Calculations on CdNaSb [Pnma] ((100) plane strained biaxially by +2.4%) with r2SCAN+D3(BJ) yield a volume of 27.0 Å³/atom.
In the lab, Zn3Ti (Pm-3m) shows a volume of 15.20 Å³/atom (diffraction). With PET-OMat-S (machine-learned potential), we obtain for L12 Zn3Ti [Pm-3m] a volume of 15.1 Å³/atom.
With DFT-PBEsol, we obtain for Pb2Cd [I4/mmm] a volume of 27.3 Å³/atom.
Calculations on antiperovskite ZnCNi3 with DFT-PBE yield a volume of 10.7 Å³/atom.